| Compound | Symmetry | System | experiment | Functional | Remark | Result |
|---|---|---|---|---|---|---|
| tetragonal ordered CuIn0.5Ga0.5Se2 | I-4, No. 82 | -1.5% equibiaxial strain in (100) | - | PBEsol | - | average volume per atom 22.6 Å³/atom |
| W4S3O5 | - | two-dimensional (2D) nanosheet | - | r2SCAN | - | lowest q = 0 optical phonon frequency ν_opt (minus sign if imaginary) 154.4 cm-1 |
| hexagonal ScInO3 | P6_3/mmc, No. 194 | - | - | SevenNet-l3i5 (machine-learned potential) | - | average volume per atom 13.3 Å³/atom |
| hexagonal erbium disilicide (ErSi2) | P6/mmm, No. 191 | -3% equibiaxial strain in (0001) | - | CHGNet 0.3.0 (machine-learned potential) | - | energy relative to the unstrained structure 17.49 meV/atom; mean in-plane stress (negative in compression) -5.878 GPa |
| cubic GaLi | Fd-3m, No. 227 | - | formation enthalpy -69 kJ/mol (by direct reaction calorimetry) | SevenNet-l3i5 (machine-learned potential) | - | enthalpy of formation -0.32 eV atom⁻¹ |
| orthorhombic ordered In0.5Al0.5Sb | Amm2, No. 38 | - | - | PW91 | doubtful: it relaxed to a cell whose proportions differ from the given one's by over 8% | average DOS within approximately ±0.2 eV of the Fermi level 0.392 states/eV per atom; average Fermi velocity 8.124 10⁵ m/s |
| cubic Ni5Co5B2 | F-43m, No. 216 | - | - | PBE | - | average volume per atom 9.9 Å³/atom |
| rhombohedral Cr2YLaO6 | R3, No. 146 | at a pressure of 7.5 GPa | - | PBE | - | computed band gap 1.52 eV |
| cubic MoCd2SiO6 | Fm-3m, No. 225 | - | - | PBE | - | total magnetic moment per atom 0.16 μ_B/atom |
| trigonal ordered Sc0.5Al0.5N | P3m1, No. 156 | at a pressure of 15 GPa | - | PET-MAD-S 1.6+D3(BJ) (machine-learned potential) | - | average volume per atom 10.8 Å³/atom |
| SrAl6ZrO12 | C2 | - | - | HSE06@PBE | - | computed band gap 5.31 eV |
| orthorhombic GaAl2YN4 | Cmmm, No. 65 | - | - | PET-MAD-S 1.6 (machine-learned potential) | - | lowest q = 0 optical phonon frequency ν_opt (minus sign if imaginary) -27.20 cm-1 |
| orthorhombic Cd3F2Br2Cl2 | Fmmm, No. 69 | uniaxial [001] strain of +1% | - | LDA | doubtful | hole effective mass (harmonic mean over directions) 0.697 mₑ |
| ScGaAlN3 | Imm2 | +2% biaxial strain in the (001) plane, other dimensions held | - | LDA | - | computed band gap 1.68 eV |
| Co2Cu | P-3m1 | - | - | MACE-MPA-0 (machine-learned potential) | - | average volume per atom 11.3 Å³/atom |
| CsAuF2 | R-3m | - | - | PET-MAD-S 1.6 (machine-learned potential) | - | lowest q = 0 optical phonon frequency ν_opt (minus sign if imaginary) -139.7 cm-1 |
| tin(IV) selenide (SnSe2) | - | two-dimensional (2D) nanosheet | - | PBE | - | CBM depth below vacuum 5.26 eV |
| zinc-blende InSb | F-43m | - | Knoop hardness 2.2 GPa, longitudinal speed of sound 3.66 km/s (298 K), transverse speed of sound 1.91 km/s (293 K), Debye temperature 203 K (referred to 0 K) | PBEsol | - | Vickers hardness (empirical model) 3.042 GPa; polycrystalline P-wave velocity 3.496 km/s; polycrystalline shear wave velocity 1.885 km/s; θD from the mean sound velocity 192.2 K |
| trigonal lutetium oxyselenide (Lu2O2Se) | P-3m1, No. 164 | - | - | CHGNet 0.3.0 (machine-learned potential) | - | average volume per atom 16.5 Å³/atom |
| orthorhombic lanthanum yttrium oxide (LaYO3) | Pnma, No. 62 | - | - | PBEsol | - | computed band gap 4.43 eV |
| tetragonal ordered Ba0.5Sr0.5TiO3 | P4mm, No. 99 | +2% equibiaxial strain in (110) | - | rigid-ion Morse (force field) | doubtful | energy relative to the unstrained structure 10.37 meV/atom; mean in-plane stress (negative in compression) 6.467 GPa |
| tetragonal Co2NiPt | P4mm, No. 99 | - | - | PBEsol | - | enthalpy of formation 0.05 eV atom⁻¹ |
| rhombohedral ordered HgSe0.5Te0.5 | R3m, No. 160 | - | - | optB88-vdW | - | lowest q = 0 optical phonon frequency ν_opt (minus sign if imaginary) 16.03 cm-1 |
| hexagonal nickel(II) oxide (NiO) | P6_3mc, No. 186 | cell parameters taken from ZnO | unstrained NiO (Fm-3m): ordered moment 1.81 μB (single crystal, for Ni, form factor extrapolated to Q = 0, neutron diffraction) | PBE | - | average DOS within approximately ±0.2 eV of the Fermi level 0.864 states/eV per atom; average Fermi velocity 1.984 10⁵ m/s; DOS spin polarization near EF -79.67 %; highest spin moment of any atom 1.546 μB |